Calculated properties

* CoMnTe2 (P-4m2, no. 115), sheet, number of layers: 2: r2SCAN+rVV10 DOS near EF (about ±0.2 eV) 0.511 states/eV per atom, spin polarization near the Fermi level 1.88 %, max. atomic spin moment ms 3.821 μB
* HfN6NbTi4 (P3m1, no. 156), Sn atom occupying a Ti lattice site (Sn_{Ti}) (site 1 of 4), 1/16 substitution: PBEsol substitution energy E_sub 7.00 eV
* AlGeN2Ti4(11-20) surface (P-6m2, no. 187), slab thickness = 4.5 Å: PBEsol calculated electronic band gap 0.00 eV
* Cl6InRbSn(11-20) surface (P312, no. 149), slab thickness = 3.5 Å: r2SCAN+D3(BJ)+SOC (remark: doubtful: it includes the strain energy of another functional's geometry) E_surf 0.18 J/m^2
* NbPdGe (P-62m): LDA (remark: doubtful: the average over energy may be far from the value at the Fermi level itself, and can even change the other way) DOS near EF (about ±0.4 eV) 0.730 states/eV per atom
* Hg2SiTe4 (I-42m), neutral Hg-on-Si antisite, 35-atom cell: r²SCAN average outward movement of the atoms coordinating the defect site 0.288 Å, maximum host-atom displacement 0.292 Å
* α-vanadium pentoxide(100) surface, slab thickness = 5.3 Å: PBEsol ionization energy 8.29 eV
* L12-ordered Fe3Pt, In atom occupying a Fe lattice site (In_{Fe}), 1/24 substitution: SevenNet-0 (machine-learned potential) substitution energy E_sub 0.83 eV
* Si6Ti2V (C222, no. 21), neutral vanadium-on-Si antisite (next to 5 Si, 2 Ti and 3 V), supercell size: 36 atoms: r²SCAN average outward movement of the atoms coordinating the defect site 0.006 Å, maximum host-atom displacement 0.061 Å
* Ga2InLaPt (P4/nmm, no. 129): r²SCAN ΔEf -0.88 eV atom⁻¹
* O7SnTi3 (P2_1/m, no. 11), Ag atom occupying a Sn lattice site (Ag_{Sn}), 1/4 substitution: PBEsol (remark: doubtful) net magnetic moment of the simulation cell (spin only) 0.500 μB, max. atomic spin moment ms 0.062 μB
* H6Mg2Sr (P4/mmm, no. 123), neutral H-site vacancy (V_{H}) (site 3 of 3), supercell size: 72 atoms: TASK net magnetic moment of the simulation cell (spin only) 0.999 μB, max. atomic spin moment ms 0.036 μB
* NbV4B6 (Cmmm), Fe substituting for V (site 2 of 2), 1 in 16: PBEsol lattice parameter a 2.993 Å, unit-cell edge length b 21.26 Å, c-axis lattice parameter 3.084 Å, doped-site bond distance d_avg, averaged over the 7 nearest neighbours 2.233 Å, relative change in volume per atom -0.425 %
* SiC (Amm2), (010) surface, 9.4 Å film: PBEsol E_surf 2.42 J/m^2; vs experiment: SiC (hexagonal, P63mc): mean surface energy 3 J/m²
* ScInAl2N4 (P3m1), (11-20) surface, 8.3 Å film: HSEsol calculated electronic band gap 2.50 eV
* Cs3F6Ga (R-3, no. 148), O atom occupying a F lattice site (O_{F}), 1/24 substitution: PBE0 calculated largest gap near EF 4.508 eV, calculated energy gap between occupied and unoccupied states 4.508 eV, net magnetic moment of the simulation cell (spin only) 1 μB, max. atomic spin moment ms 0.840 μB
* titanium (P6/mmm, no. 191): HISS DOS near EF (about ±0.4 eV) 0.544 states/eV per atom
* CdIn2SnAs4 (I-42m): TASK CBM effective mass 0.03 m0
* fcc cobalt: LDA DOS near EF (about ±0.4 eV) 1.302 states/eV per atom, spin polarization near the Fermi level -45.27 %, max. atomic spin moment ms 1.582 μB; vs experiment: Co (cubic close-packed (fcc), nanocrystalline, Fm-3m): ordered moment 1.8 μB (film, 21.6 nm, for Co, 300 K, SQUID magnetometry)
* HfP2Pd2 (P-3m1, no. 164), neutral Pd-site vacancy (V_{Pd}), supercell size: 30 atoms: LDA DOS near EF (about ±0.4 eV) 0.560 states/eV per atom
* CaP4(010) surface (P2_1/c, no. 14), slab thickness = 10.3 Å: r2SCAN+D3(BJ)-ATM ionization energy 4.65 eV
* Cd6ZnS7 (F222), Ga substituting for Cd (site 1 of 3), 1 in 12: r2SCAN+SOC substitution energy E_sub 1.19 eV
* AgCuLa2 (P4/mmm, no. 123): PET-OMAD-S (machine-learned potential) G_VRH 11.60 GPa, Hill Young's modulus EH 32.66 GPa, elastic stiffness constant C11 67.29 GPa, elastic stiffness constant C12 54.75 GPa, elastic stiffness constant C13 56.42 GPa, elastic stiffness constant C33 64.74 GPa
* Ag3In8Zn, (111) film, thickness ~11 Å, Sn replacing the outermost In atoms: PBEsol E_vac − EF 4.28 eV
* Cu4NaS2Se2 (P3m1, no. 156): SCAN calculated electronic band gap 0.00 eV
* Sr2CaBN3 (P4/mmm), (110) surface, 13.0 Å film: HISS calculated Eg^dir 1.869 eV
* Si6TaV2 (C222, no. 21): PBEsol ΔEf -0.57 eV atom⁻¹
* CNbTa (P3m1, no. 156), neutral Ta-site vacancy (V_{Ta}), supercell size: 27 atoms: optPBE-vdW DOS near EF (about ±0.4 eV) 0.489 states/eV per atom
* CrF6FeTl2 (I4/mmm, no. 139), Zn atom occupying a Tl lattice site (Zn_{Tl}), 1/6 substitution: MS1 net magnetic moment of the simulation cell (spin only) 23 μB, max. atomic spin moment ms 3.715 μB
* AlCa2Rh(11-20) surface (R3m, no. 160), slab thickness = 8.4 Å: MVS calculated electronic band gap 0.00 eV
* AgAs2(110) surface (P2_1/c, no. 14), slab thickness = 11.9 Å: HSE06 (remark: doubtful: it includes the strain energy of another functional's geometry) E_surf 0.67 J/m^2
* AgNiTe2 (R-3m, no. 166), neutral interstitial O (O_{i}), supercell size: 28 atoms: OFR2 DOS near EF (about ±0.4 eV) 0.537 states/eV per atom